r²SCAN+rVV10 gives a sheet of HfSnS2Se2 (space group P2/m) (1 layer) a workfunction of 6.19 eV. PBEsol gives a neutral Li interstitial in CuAl2-type CrSb2 (space group I4/mcm) (24-atom cell) a maximum change in position of a host atom of 0.341 Å. HSEsol predicts that a freestanding sheet of Sb<sub>2</sub>SeTe<sub>2</sub> (space group R3m, no. 160) (3-layer slab) has a calculated E<sub>g</sub>^dir of 0.237 eV. As measured, bulk Sb2SeTe2 (R-3m) has a band gap of 0.34 eV (296 K, optical transmission). PBEsol gives the (11-20) surface of ScGaAlN3 (space group P3m1) (6.1 Å film) an E<sub>vac</sub> − E<sub>VBM</sub> of 4.44 eV. r2SCAN predicts that the point defect Ni<sub>Li</sub> in NaCl-type LiH (3.7% Ni doping) (remark: doubtful) has a lattice constant a of 3.969 Å. MACE-MPA-0 (machine-learned potential) gives LaNi2Si (space group R-3m) a V/N of 17.6 Å3/atom. In experiments on LaNi2Si (R-3m), the volume is 17.63 Å³/atom (293 K, diffraction). PBE predicts that the point defect C<sub>N</sub> (3-fold site) in Al<sub>2</sub>InN<sub>3</sub> (space group Cmc2<sub>1</sub>, no. 36) (1/18 substitution) has a lattice constant a of 9.858 Å, a cell length b of 5.657 Å, a lattice parameter c of 5.286 Å, a mean distance between the dopant and its 3 nearest neighbours of 1.982 Å and a ΔV<sub>atom</sub>/V<sub>atom</sub> of 0.974 %. PBE+D3(BJ) predicts that a freestanding sheet of GaS (space group P-6m2, no. 187) (3-layer slab) has an electron affinity χ of 3.98 eV. PBEsol predicts that FeCoAs<sub>2</sub>(010) (space group Pmn2<sub>1</sub>, no. 31) (15.6 Å thick layer) (remark: doubtful) has a surface energy per unit area of 2.48 J/m^2. rev-vdW-DF2 gives a freestanding sheet of W<sub>2</sub>Se<sub>3</sub>Te (space group C2/m, no. 12) (2-layer slab) a mean distance to the closest neighbouring atom of 2.575 Å, an out-of-plane distance between the outermost atoms of 10.29 Å and a mean interlayer d-spacing of 6.570 Å. r2SCAN gives the (010) surface of Ta2WMo2 (space group Fmmm) (4.6 Å film) a surface energy per unit area of 2.89 J/m^2. LDA (VWN) predicts that B1 InN(001) (9.4 Å thick layer) (remark: doubtful: it includes the strain energy of another functional's geometry) has a surface energy per unit area of 1.12 J/m^2.